First-principles data

| crystal | symmetry | case | method | volume [Å³ per atom] | lab value |
|---|---|---|---|---|---|
| alpha-Ti | - | biaxial ε_∥ = +0.8%, (0001) plane | DFT-r2SCAN | 17 | unstrained Ti (P63/mmc): volume 17.66 Å³/atom (diffraction) |
| chalcopyrite LiGaTe2 | - | - | DFT (LDA) | 28 | - |
| wurtzite GeC | P63mc | biaxial ε_∥ = +1%, (0001) plane | GFN1-xTB (tight binding) | 13 | - |
| KZnSb | P-6m2 | biaxial ε_∥ = +4.5%, (0001) plane | PET-MAD-S 1.6 (machine-learned potential) | 34 | unstrained KZnSb (P63/mmc): volume 31.24 Å³/atom (diffraction) |
| half-Heusler ScNiSb | - | - | PET-OMAD-S (machine-learned potential) | 18 | - |
| kotulskite (PdTe) | - | at 1 GPa | rev-vdW-DF2 | 22 | PdTe (P63/mmc) at ambient pressure: volume 21.17 Å³/atom (diffraction) |
| Sn2GeSi | P-4m2 | - | DFT-r2SCAN | 28 | - |
| Ag | Fm-3m | at 15 GPa | DFT-PBEsol | 15 | Ag (Fm-3m) at ambient pressure: volume 17.05 Å³/atom (293 K, diffraction) |